DFT results

YRbTe₂ (P6₃/mmc); hybrid DFT (HSE06); theoretical smallest direct gap: 2.922 eV
GaAl2N3 (P63mc), at 8 GPa; hybrid DFT (HSE06); theoretical smallest direct gap: 4.881 eV; vs expt.: GaAl2N3 (alloy, P63mc): band gap = 4.87 eV (film, optical transmittance and reflectance)
anatase TiO₂ (I4₁/amd), (100)-plane biaxial strain: +1%; hybrid DFT (HSE06); theoretical smallest direct gap: 3.947 eV; vs expt.: unstrained TiO2 (anatase, I41/amd): smallest direct gap = 3.5 eV
Ta₂NaKO₆ (Fm3̄m), (001)-plane biaxial strain: -3%; LMBJ; theoretical smallest direct gap: 4.010 eV
AlLiTe₂O₈ (C2/m); DFT-LDA; theoretical smallest direct gap: 1.370 eV
ScInN2 (I41/amd), +1.5% biaxial strain in the (001) plane, other dimensions held; MGGAC; theoretical smallest direct gap: 2.383 eV
AlAgSe₂ (P3m1), (0001)-plane biaxial strain: -1.5%; B3PW91; theoretical smallest direct gap: 2.140 eV; vs expt.: unstrained AlAgSe2 (I-42d): band gap = 2.5 eV
Zn₄Hg₃Se₇ (I4̄m2), at the lattice parameters of Hg₃Zn₄S₇; r2SCANh+SOC; theoretical smallest direct gap: 1.337 eV
AgK₃Rb₂O₂Te (Pmm2), (100)-plane biaxial strain: +1%; DFT (r2SCAN); theoretical smallest direct gap: 1.744 eV
Mg3CdS4 (Cmmm); GW (G0W0 from PBEsol); theoretical smallest direct gap: 2.807 eV
Hf4Au4InGa3 (P-43m); DD-r2SCANH; theoretical smallest direct gap: 0.825 eV
MgZn4Te2Se3 (P1); DD-RSH-CAM; theoretical smallest direct gap: 2.764 eV
Be₂RbF₅ (C2), +2.25% shear, axes [001] and [010]; hybrid DFT (HSE06); theoretical smallest direct gap: 9.318 eV; energy relative to the unstrained cell: 0.266 meV/atom; shear stress: 0.254 GPa
Al₂GaBN₄ (I4̄), at 4 GPa; M05; theoretical smallest direct gap: 5.185 eV
Pb₂AlNaO₆ (R3); hybrid DFT (HSE06); theoretical smallest direct gap: 1.877 eV; shear modulus (Hill average): 67.69 GPa; Young's modulus (Hill average): 172.7 GPa; elastic constant C11: 238.3 GPa; elastic constant C12: 108.5 GPa; elastic constant C13: 68.68 GPa
ordered Ge₀.₅Si₀.₅O₂ (Cmmm); CAM-B3LYP; theoretical smallest direct gap: 8.564 eV